Computed values

When AgBi2Sb (#47) is calculated with DFT (r2SCAN), the volume is 29.1 Å³ per atom.

We ran DFT (r2SCAN) on LaBiIn2O6 (#187) and found that its volume is 15.5 Å³ per atom.

We ran SevenNet-l3i5 (machine-learned potential) on GeO2 (Fm-3m) and found that its volume is 9.5 Å³ per atom. Measurements on GeO2 (P42/mnm) find a volume of 9.26 Å³/atom (diffraction).

We ran DFT (r2SCAN) on Hf2Nb2WC5 (R3m) (at 3 GPa) and found that its volume is 11.4 Å³ per atom.

We ran DFT (PBEsol) on ScIrCoGe (#216) and found that its volume is 14.0 Å³ per atom.

We ran DFT (r2SCAN) on Cu2ZnGa2S5 (Cm) (-1.2% biaxial strain in the (010) plane) and found that its volume is 18.5 Å³ per atom.

When LaIrPdSb2 (#129) (-3% uniaxial deformation along [001]) is calculated with PET-OMAD-S (machine-learned potential), the volume is 21.9 Å³ per atom.

We ran rev-vdW-DF2 on zirconium disulfide (#186) ((0001) in-plane biaxial strain of +0.5%) and found that its volume is 22.9 Å³ per atom.

We ran rev-vdW-DF2 on Sb4S3 (#166) and found that its volume is 26.1 Å³ per atom.

When silver selenide (#63) is calculated with B1WC, the volume is 21.5 Å³ per atom. Experimentally, Ag2Se (P212121) has a volume of 19.80 Å³/atom (diffraction).

When BeMn2Se2Te (#156) is calculated with DFT (r2SCAN) (remark: not the ground state), the volume is 24.8 Å³ per atom.

When C7H5N3S6 (P-1) is calculated with DFT-LDA, the volume is 12.4 Å³ per atom.

When Pb3SrTa2O9 (#164) is calculated with SevenNet-l3i5 (machine-learned potential), the volume is 16.1 Å³ per atom.

We ran DFT (r2SCAN) on Mg4RuZn3 (#123) and found that its volume is 16.7 Å³ per atom.

We ran BEEF-vdW on La8Sb2Te4SeS (#12) and found that its volume is 33.1 Å³ per atom.

When MgHg2S3 (#9) (-1.2% uniaxial deformation along [010]) is calculated with PBEsol+D3(BJ), the volume is 23.8 Å³ per atom.

We ran SCAN on Ba2SrPbTe4 (#10) and found that its volume is 39.9 Å³ per atom.

When Sc2CI2 (#164) ((0001) in-plane biaxial strain of -0.5%) is calculated with HSE06+D3, the volume is 23.1 Å³ per atom.

When C6H4BClF3AsO2 (C2/c) is calculated with rVV10, the volume is 13.3 Å³ per atom.

We ran hybrid DFT (HSE06) on Al2PSb (#122) (-0.8% uniaxial deformation along [100]) and found that its volume is 24.4 Å³ per atom.

When LaYScGaC (Pmmm) (-1.6% biaxial strain in the (001) plane) is calculated with PET-OMat-S (machine-learned potential), the volume is 22.4 Å³ per atom.

When high-temperature La2WO6 ((001) in-plane biaxial strain of -1.5%) is calculated with optB88-vdW, the volume is 15.0 Å³ per atom. As measured, unstrained La2WO6 (Pmn21) has a volume of 15.04 Å³/atom (298 K, diffraction).

When C4H6I2N2Zn (Cmcm) is calculated with r2SCAN+D3(BJ), the volume is 16.9 Å³ per atom. Measurements on it find a volume of 17.37 Å³/atom (220 K, diffraction).

When SiNH6F (#160) is calculated with rev-vdW-DF2 (remark: doubtful: two programs disagree under rev-vdW-DF2), the volume is 10.2 Å³ per atom.